Simulation summary

[DFT-LDA] (11-20)-oriented AgCrS2 surface in R3m, #160, t_film = 5.2 Å: maximum site-projected spin moment = 3.113 μ_B
[MS2] CrSBr in Pmmn, #59: maximum site-projected spin moment = 2.930 μ_B; vs expt.: ordered moment 3.09 μB (for Cr, at 1.8 K, by neutron diffraction, on a powder)
[PBE+D3(BJ)] PbO-type FeTe, freestanding sheet, thickness 1 layer: maximum site-projected spin moment = 1.892 μ_B
[DFT-LDA] TaMnRuAl in F-43m, #216, Cu_Mn defect, Cu doping level: 12.5%: maximum site-projected spin moment = 0.296 μ_B
[DFT-LDA] (100)-oriented TiBrCl surface in P4/nmm, #129, t_film = 4.6 Å: maximum site-projected spin moment = 2.094 μ_B
[PW91] SnCrTe3, freestanding sheet: maximum site-projected spin moment = 3.444 μ_B
[optB88-vdW] BaCuB2O5 in C2, #5: maximum site-projected spin moment = 0.554 μ_B
[DFT (r2SCAN)] Li2FeNiO4 in I-4m2, #119, V_Li^0 defect (site 1 of 2), 32-atom host supercell: maximum site-projected spin moment = 3.024 μ_B
[DFT (r2SCAN)] (110)-oriented FePt2Hg surface in P4/mmm, #123, t_film = 4.1 Å (remark: doubtful: differences from other cells or methods may come from unequal k-meshes, smearings or other settings): maximum site-projected spin moment = 3.531 μ_B
[PBEsol+U] calcite-type FeBO3 in R-3c: maximum site-projected spin moment = 4.228 μ_B; vs expt.: ordered moment 4.7 μB (for Fe, 77 K)
[DFT (PBE)] Mg3ZnF8 in Pmmm, neutral Mg vacancy (site 3 of 3), 36-atom cell: maximum site-projected spin moment = 0.275 μ_B
[DFT (PBE)] RuNbO4 in F222, #22: maximum site-projected spin moment = 0.265 μ_B
[HSEsol] Mo2S3Te in P3m1, #156, Mo_Te^0 defect, 24-atom host supercell: maximum site-projected spin moment = 1.779 μ_B
[DFT (PBEsol)] (001)-oriented VF2 surface in P42/mnm, #136, t_film = 6.5 Å: maximum site-projected spin moment = 2.203 μ_B
[DFT (r2SCAN)] SiGe5N8 in Pm, neutral N vacancy (site 1 of 8), 28-atom cell: maximum site-projected spin moment = 0.198 μ_B
[DFT (PBEsol)] (110)-oriented Fe2PtPd surface in Pmmm, #47, t_film = 8.7 Å (remark: doubtful: differences from other cells or methods may come from unequal k-meshes, smearings or other settings): maximum site-projected spin moment = 3.066 μ_B